DFT (PBE) run on InGaP2 (Pmn21), neutral P vacancy (next to 1 Ga and 3 In), under -2.25% of biaxial strain in the (001) plane, 32-atom cell finished: average outward breathing displacement of the defect's nearest neighbours = -0.230 Å, maximum displacement of a host atom from its unrelaxed position = 0.467 Å
DFT-LDA run on ZrTiPTe2 (R3m, No. 160) finished: bulk elastic modulus = 54 GPa
DFT-LDA run on CdSnSeTe (R3m, No. 160) finished: mean density of states in a window of roughly ±0.4 eV centred on EF = 0.193 states/eV per atom
DFT (PBEsol) run on Zn2PI (R3m, No. 160), (11-20) face, film thickness 8.1 Å finished: CBM depth below vacuum = 3.5 eV
revPBE run on ordered Ge1.5Si1.5N4 (Imm2, No. 44), neutral native nitrogen interstitial, 28-site supercell (remark: doubtful) finished: total spin moment ms of the cell = 0.500 Bohr magnetons, maximum local spin moment = 0.282 Bohr magnetons
PET-OMat-S (machine-learned potential) run on Al3InN4 (C2/m) finished: mean atomic volume = 10 Å³/atom
r²SCAN+SOC run on MoTa (Cmmm, No. 65) finished: mean density of states in a window of roughly ±0.4 eV centred on EF = 0.680 states/eV per atom
DFT (PBE) run on ZnCdSSe (P3m1, No. 156), (11-20) face, film thickness 4.1 Å finished: theoretical Eg^dir = 2.491 eV [lab value: Cd0.5Zn0.5S0.5Se0.5 (wurtzite, P63mc): band gap 2.43 eV (film, 300 K, optical transmission)]
DFT (PBE) run on ordered Ga0.8Al0.2Sb (Imm2, No. 44), (100) face, film thickness 6.6 Å finished: specific surface energy = 0.5 J m⁻²
DFT (PBEsol) run on monoclinic KO3Cl (P2_1/m, No. 11), (010) face, film thickness 5.6 Å finished: CBM depth below vacuum = 1.4 eV
WC run on ω-Ti, (10-10) face, film thickness 14.5 Å finished: mean density of states in a window of roughly ±0.2 eV centred on EF = 1.216 states/eV per atom
DFT (PBEsol) run on Pb3Se2Te (Immm) finished: theoretical Eg^dir = 0.357 eV